DFT results

With optB88-vdW, we obtain for a neutral germanium vacancy (next to 4 Si) in SnSi₅C₄Ge₂ (P1) (24-atom simulation cell) a density of states within about 0.4 eV of the Fermi energy of 0.135 states/eV per atom.

With DFT-LDA, we obtain for a sheet of WMoS2Se2 (Cm) (1 layer) an electron affinity of 4.25 eV.

With PBE+D3(BJ), we obtain for a nanosheet of HgSO₄ (Pmn2₁) (2-layer) an electron affinity of 5.26 eV.

Calculations on RuCo3Ni2 (Pmmm) with DFT-LDA yield a magnetization M of 0.85 μB/atom.

With GGA-PBEsol, we obtain for the (101) CdIn₂Se₄ surface (I-42m) (d_slab = 10.6 Å) an electron affinity of 4.84 eV.

Calculations on the (11-20) Cd₂SSe surface (R-3m) (d_slab = 7.9 Å) with PET-OMat-S (machine-learned potential) yield a surface formation energy of 0.42 J m-2.

Calculations on C substituting for N (site 3 of 8) in YAl3N4 (Cm) (12.5% C) with GGA-PBE yield a net spin magnetic moment per cell of 1 μ_B and a maximum local spin moment of 0.218 μ_B.

Calculations on the (010) surface of Mg3ZnCd2Te6 (Cm) (20.4 Å film) with r²SCAN yield an ionization potential of 5.76 eV.

With GGA-PBEsol, we obtain for the (11-20) surface of TiAlN2 (P3m1) (4.7 Å film) a mean nearest-neighbour (NN) spacing of 1.858 Å, a slab thickness between the outermost nuclei of 3.210 Å and a minimum interatomic distance of 1.818 Å.

With MACE-MPA-0+D3(BJ) (machine-learned potential), we obtain for a neutral selenium vacancy (site 1 of 3) in InGa₃TeSe₃ (P3m1) ((0001) biaxial strain ε = -2.4% (indexed on the ordered crystal's axes), 32 atoms per cell, elemental reference states) a defect formation energy of 2.99 eV.

With GGA-PBE, we obtain for a neutral niobium vacancy in HfNbW₂C₃ (R3m) (28-atom simulation cell) a density of states within about 0.4 eV of the Fermi energy of 0.364 states/eV per atom.

Calculations on Cd₃Zn₂Se₄Te (Cm) with Stillinger-Weber (force field) yield a lowest Γ-point phonon frequency excluding acoustic modes (imaginary reported as negative) of 71.65 cm^-1.

With PET-OMat-S+D3(BJ) (machine-learned potential), we obtain for Bi₃SbSeTe₅ (Pm) a B0 of 36 GPa.

With HSEsol, we obtain for the (11-20) surface of Al2CTe (R3m) (9.1 Å film) an electron affinity of 3.78 eV.

With GGA-PBE, we obtain for SrH₂ (Fm-3m) a volume of 16.8 Å³ per atom. In experiments on SrH2 (Pnma), the volume is 14.93 Å³/atom (293 K, diffraction).

Calculations on the (010) In₂Ga₂As₃Sb surface (Cm) (d_slab = 10.6 Å) with GGA-PBEsol yield an electron affinity of 4.16 eV.

With HSE06@PBE, we obtain for GaAlO₃ (R3c) a computed energy gap of 5.31 eV. Experimentally, GaAlO3 (alloy, R-3c) has a band gap of 6.45 eV (film, XPS energy-loss onset).

With r²SCAN, we obtain for Ba₂Pd₄Bi₃As (I4mm) a density of states within about 0.4 eV of the Fermi energy of 0.514 states/eV per atom.

With DFT-LDA, we obtain for neutral antisite tungsten on the molybdenum sublattice in WMoS₄ (P-3m1) (48-atom simulation cell) a computed widest DOS gap near the Fermi level EF of 0.728 eV and a computed energy gap between occupied and unoccupied states of 0.728 eV. Measurements on undoped WMoS4 (alloy, P63/mmc) find a band gap of 1.4 eV (photoluminescence at ambient conditions).

Calculations on the (100) Nb₂AsP surface (Imm2) (d_slab = 6.7 Å) with DFT-LDA yield a mean nearest-neighbour (NN) spacing of 2.452 Å, a slab thickness between the outermost nuclei of 5.200 Å and a minimum interatomic distance of 2.354 Å.

With GGA-PBE, we obtain for a sulfur dopant on a selenium site in rock-salt LaSe (Fm-3m) (1/16 substitution) a lattice parameter a of 6.091 Å, an average bond length at the dopant site (6 nearest neighbors) of 2.967 Å and a relative change in mean atomic volume of -0.657 %.

With r²SCAN, we obtain for rock-salt InP (Fm-3m) a density of states within about 0.2 eV of the Fermi energy of 0.495 states/eV per atom and an average Fermi velocity of 7.052 10⁵ m/s.

Calculations on 4H-SnS₂ with PBE+D3(BJ) yield a computed min. direct gap of 1.443 eV. In the lab, SnS2 (CdI2 type (C6), P-3m1) shows a smallest direct gap of 2.88 eV (direct transition, optical absorption).

With GGA-PBE, we obtain for Fe₃CoNi₈ (Pmmm) a density of states within about 0.4 eV of the Fermi energy of 0.791 states/eV per atom, a spin polarization around the Fermi energy of -53.84 % and a maximum local spin moment of 2.842 μ_B.

With GFN1-xTB (tight binding), we obtain for a neutral N interstitial in beta-tin Si (I41/amd) (32-atom cell) a density of states within about 0.4 eV of the Fermi energy of 0.524 states/eV per atom.

Calculations on a nanosheet of FeCl₃ with GGA-PBE (remark: not the ground state) yield an ionization potential of 7.21 eV.

With DFT-LDA, we obtain for HfSn₃Se₈ (P-3m1) a computed energy gap of 0.00 eV.

With GGA-PBE, we obtain for HfSiO₄ (F-43m) a volume of 23.8 Å³ per atom. Experiment gives HfSiO4 (I41/amd) a volume of 10.73 Å³/atom (diffraction).

With r2SCAN+D3(BJ), we obtain for Hf₃ZrTeS₄Se₃ (Cm) an energy relative to the composition-weighted average of Hf₃ZrS₅Se₃ and Hf₃ZrTe₅Se₃ in their Cm forms of 3.629 meV/atom.

Calculations on the (100) B27 TiSi surface (d_slab = 9.7 Å) with GGA-PBE (remark: doubtful: it includes the strain energy of another functional's geometry) yield a surface formation energy of 2.49 J m-2.

With r2SCANh, we obtain for the (010) surface of Li2VO3 (Cc) (12.7 Å film) a maximum local spin moment of 1.307 μ_B.

With HSE, we obtain for the (110) zinc-blende AlP surface (F-43m) (d_slab = 9.6 Å) a computed energy gap of 1.67 eV. Experimentally, bulk AlP (F-43m) has a band gap of 2.45 eV (300 K).